Computed values

TiVAl$_2$(110) slab [P4/mmm, #123], 9.6 Å film by WC → calculated bandgap energy 0.0 eV
SrZrN$_2$ [R$\bar{3}$m, #166] by r²SCAN → cell length a 3.377 Å, lattice parameter c 17.77 Å; vs observed: a = 3.373, c = 17.676 Å (powder X-ray diffraction)
Mg$_3$ZnHf$_4$N$_8$ [C2, #5] by SevenNet-0+D3(BJ) (machine-learned potential) → volume 14 Å³ per atom
Ir$_2$CuZn(110) slab [P4mm, #99], 3.8 Å film by GGA-PBEsol → D(E) averaged from about 0.2 eV below to about 0.2 eV above E$_F$ 1.325 states/eV per atom